Crystal	Symmetry	System	Functional	Result	expt.
indium monotelluride	#166	-	GGA-PBE	volume 33.0 Å^3/atom	InTe (Fm-3m): volume 29.22 Å³/atom (diffraction)
Sr2(BH4)I3	#156	wavelength: 1064	at 1064 nm, LDA carried to HSE06's gap by Miller's rule	largest effective nonlinear optical coefficient d_eff under phase matching at 1064 nm 0.00 pm/V; nonlinear optical figure of merit d²/n³ for phase matching at 1064 nm 0.00 pm²/V²; powder SHG coefficient at 1064 nm 3.28 pm/V; max. d_SHG (all polarizations parallel, λ = 1064 nm) 6.23 pm/V	-
Cs4K2Pd3C6	P31m	-	HSE	computed min. direct gap 2.50 eV	-
titanium monosilicide	#187	-	r²SCAN	enthalpy of formation -0.29 eV/atom	TiSi (orthorhombic, Pnma): formation enthalpy -39.2 kcal/mol, or -0.85 eV/atom
Pb3BiCuSnTe6	P63	-	GGA-PBEsol	volume 32.3 Å^3/atom	-
Cu3PSe3S	#31	-	r²SCAN	volume 19.6 Å^3/atom	-
LaMg2I7	#12	-	r2SCAN+rVV10	enthalpy of formation -1.43 eV/atom	-
MgSiSb2	I-42d	-	r²SCAN	enthalpy of formation -0.12 eV/atom	-
CsBa2Nb3O10	#123	-	r²SCAN	density 5.63 g/cm^3; cohesive energy 6.33 eV/atom	-
BaPtBr4	I4/mcm	-	rev-vdW-DF2	density 5.57 g/cm^3; formation energy with respect to competing phases 120 meV/atom	-
RbNbWO6	#9	-	r²SCAN	density 5.39 g/cm^3; formation energy with respect to competing phases -26 meV/atom; cohesive energy 6.19 eV/atom	-
Ra3Ga3NbSi2O14	#150	-	an optimally tuned hybrid (PBE-based)	optimally tuned short-range exact-exchange fraction 24.9 %; spread Ω of the Wannier function used in the optimal tuning 1.13 Å²	-
RhIrCuGe	#216	-	r²SCAN	enthalpy of formation -0.25 eV/atom	-
Pt5ZnAs	P4/mmm	-	r2SCAN, from the optical spectrum	free-carrier plasma energy 4.31 eV	-
Ta2O3BrCl3	#8	-	r²SCAN	electronic contribution to the dielectric constant 3.94	-
Sr2AuAs	#225	element: Sr	PBEsol, harmonic	wavenumber of the softest Γ-point optical mode from DFT-PBEsol (negative when imaginary) 63 cm⁻¹; highest zone-centre vibrational frequency in PBEsol neglecting LO–TO splitting 128 cm⁻¹; minimum phonon wavenumber over wave vectors that double the unit cell (DFT-PBEsol, negative when imaginary) 38 cm⁻¹; PBEsol minimum phonon frequency ω_min (negative if imaginary, otherwise set to 0) 0 cm⁻¹; maximum phonon frequency (PBEsol) 161 cm⁻¹; ⟨ωph⟩ from PBEsol 92 cm⁻¹	-
Th2RuN3	#71	-	r²SCAN	volume 14.8 Å^3/atom	-
Th2COF2	R3m	-	r²SCAN	r2SCAN-calculated ε_inf 5.62	-
CaSiH	Cmcm	-	r2SCAN+rVV10	density 2.30 g/cm^3; formation energy with respect to competing phases 70 meV/atom; cohesive energy 3.62 eV/atom; DOS at the Fermi level 0.22 per eV per atom	-
Mo5Si3C	P63/mcm	-	r²SCAN	density 8.01 g/cm^3; formation energy with respect to competing phases 41 meV/atom; cohesive energy 5.85 eV/atom; DOS at the Fermi level 0.46 per eV per atom	-
copper gallium sulfide	#11	-	r2SCAN+rVV10	volume 19.6 Å^3/atom	CuGaS2 (I-42d): volume 18.72 Å³/atom (diffraction)
ScNiSi3	#65	-	r²SCAN	magnetic moment 0.00 μ_B/atom	-
dolomite-type MgCd(CO3)2	R-3	temperature: 300	r²SCAN	κL along the highest-κ direction at 300 K (r2SCAN, BTE) 6.76 W/m-K; isotopically pure average lattice thermal conductivity at 300 K (r2SCAN, BTE) 6.44 W/m-K; τ_4ph⁻¹/τ_tot⁻¹ for heat-carrying modes (r2SCAN-BTE, T = 300 K) 9 %; r2SCAN BTE mean free path Λ50 at 50% thermal conductivity accumulation at 300 K 24.8 nm	-
Ti4Pd3Si4	#6	-	r²SCAN	magnetic moment 0.00 μ_B/atom	-
double perovskite La2MgZrO6	-	-	r²SCAN	density 6.11 g/cm^3	-
LuAgS2	#109	-	r2SCAN, of the electrons alone, at long wavelengths	Δn 0.133; real part of the refractive index 2.660	-
NaTaO2	#160	-	r²SCAN	electronic contribution to the dielectric constant 6.90; lowest zone-centre optical mode frequency 166 cm⁻¹; top of the phonon spectrum at Γ with the LO–TO correction applied 682 cm⁻¹	-
cotunnite-type SnCl2	Pnma	-	the Bethe-Salpeter equation (on r2SCAN's bands)	BSE-calculated electron–hole binding energy of the lowest-lying spin-singlet exciton 0.519 eV; E(first bright exciton) − E(S1) 106 meV; first bright exciton's total oscillator strength 1.24 per nm³; singlet–triplet exchange splitting of the lowest exciton 395.6 meV	-
CsPdPb	#11	-	phonons alone in r2SCAN, at 300 K	electron λ_mfp (300 K, r2SCAN) 8.1 nm	-
NSF3	#186	-	the Bethe-Salpeter equation for an X-ray absorption spectrum (on r2SCAN's bands)	X-ray absorption cross section at the first maximum of the fluorine K edge from the Bethe–Salpeter equation 3.074 Mb	-
K2In7	#164	-	r²SCAN	volume 29.7 Å^3/atom	-
Li2RhBi	#216	-	GGA-PBEsol	volume 16.0 Å^3/atom	-